Crystal  Space group  Case  Functional  Remark  Result  lab value
cesium gallium chloride Cs3GaCl6  Fm-3m  -  HSE06@PBE  -  theoretical min. direct gap 5.201 eV  -
zirconium tin selenide ZrSnSe4  P2/m  -  DFT (r2SCAN)  doubtful: it includes the strain energy of another functional's geometry  heat of formation -0.93 eV per atom  -
Ge2Si4C  Cm  -3% biaxial strain in the (010) plane  DFT (r2SCAN)  -  theoretical band gap 0.00 eV  -
WMo3S3Te5  Pm  -  vdW-DF  -  directionally averaged hole effective mass (harmonic mean) 2.065 m_e  -
CsTiICl2  P4/mmm  -0.75% uniaxial strain along [100]  DFT (PBEsol)  -  total magnetic moment per atom 0.40 Bohr magnetons per atom  -
MnHgSSe  P3m1  -  MACE-MPA-0 (machine-learned potential)  -  bulk modulus B_0 44 GPa  -
ordered Sc0.5Ga0.5N  P-3m1  -  DFT (PBE)  -  theoretical min. direct gap 1.011 eV  -
tungsten tin selenide WSnSe4  P-6m2  -  rev-vdW-DF2  -  volume 23.1 Å³ per atom  -
Au  -  -  DFT (PBE)  -  density ρ 18.22 g/cm³; average nearest-neighbour interatomic distance 2.939 Å; a 4.157 Å; mean distance between the gold site and the 12 closest atoms 2.939 Å  density = 19.3 g/cm³ (fc cubic, 293 K), a = 4.08 Å (fcc)
tetragonal Ru2Si3  -  ε_biax = +1.5% in the (001) plane  DFT (PBEsol)  -  strain energy 7.329 meV atom⁻¹; mean in-plane stress (negative in compression) 5.748 GPa  -
Hf4TiC2N3  R3m  -0.75% uniaxial strain parallel to [0001]  rSCAN  -  DOS near E_F (about ±0.2 eV) 0.243 states/eV per atom  -
Ni-Au compound Ni5Au2  C2/m  ε_biax = -1% in the (001) plane  MACE-MPA-0 (machine-learned potential)  -  volume 12.8 Å³ per atom  -